Computed values

Q: What does PBEsol give for a neutral Mg vacancy in Li11Mg [P-6m2] (48-atom cell)?
A: The mean outward NN displacement Δr around the defect is -0.008 angstrom and the max. displacement of host atoms is 0.025 angstrom.

Task: estimate the revPBE result for the (111) cubic CoCu3 surface [Pm-3m] (4.1 Å thick layer) (remark: doubtful: it includes the strain energy of another functional's geometry).
Answer: γ_surf 1.6 J/m2

Q: What does PBEsol give for cubic CuGaAl [F-43m]?
A: The bulk modulus B is 100 GPa.

Q: What does PBE give for the (11-20) rhombohedral VTaC2 surface [R-3m] (9.2 Å thick layer)?
A: The γ_surf is 3.1 J/m2.

Q: What does r2SCAN+rVV10 give for orthorhombic AlInSbBi [Pmm2] (remark: doubtful: it includes the strain energy of another functional's geometry)?
A: The excess enthalpy over a mechanical mixture of P4mm In2SbBi and P4mm Al2SbBi is 68.15 meV/atom.

Q: What does PBEsol give for wurtzite ZnS [P6_3mc]?
A: The volume per atom is 19 Å³ per atom.
When ZnS (P63mc) is measured, the volume is 19.81 Å³/atom (diffraction).

Q: What does PBE0@PBE give for the (001) MgO surface (10.5 Å thick layer)?
A: The calculated energy gap is 5.9 eV.
In experiments on bulk MgO (rock-salt, Fm-3m), the band gap is 7.8 eV (approximate).

Q: What does PBEsol give for neutral V_C (site 1 of 3) in orthorhombic WMo4C5 [Amm2] (30-atom supercell)?
A: The electronic DOS in a window of about ±0.4 eV centered on the Fermi energy is 0.287 states/eV per atom.

Task: estimate the PBE result for the (11-20) hexagonal Hg surface [P6/mmm] (14.0 Å thick layer).
Answer: electronic DOS in a window of about ±0.2 eV centered on the Fermi energy 0.178 states/eV per atom

Task: estimate the PBEsol result for MnFeNi2 [Pmmm] (remark: not the ground state).
Answer: electronic DOS in a window of about ±0.2 eV centered on the Fermi energy 1.258 states/eV per atom, Fermi velocity averaged over the Fermi surface 2.236 10⁵ m/s, spin polarisation of the electronic states near the Fermi level 39.14 % and maximum spin magnetic moment on a single atom 2.280 Bohr magnetons

Q: What does revTPSS give for the (100) orthorhombic Cd2SeS surface [Pmn2_1] (4.3 Å thick layer)?
A: The electron affinity is 3.7 eV.

Task: estimate the r²SCAN result for a neutral Se vacancy (next to 3 Ta) in TaW2SnSe3S5 [P3m1] (48-atom cell).
Answer: electronic DOS in a window of about ±0.4 eV centered on the Fermi energy 0.234 states/eV per atom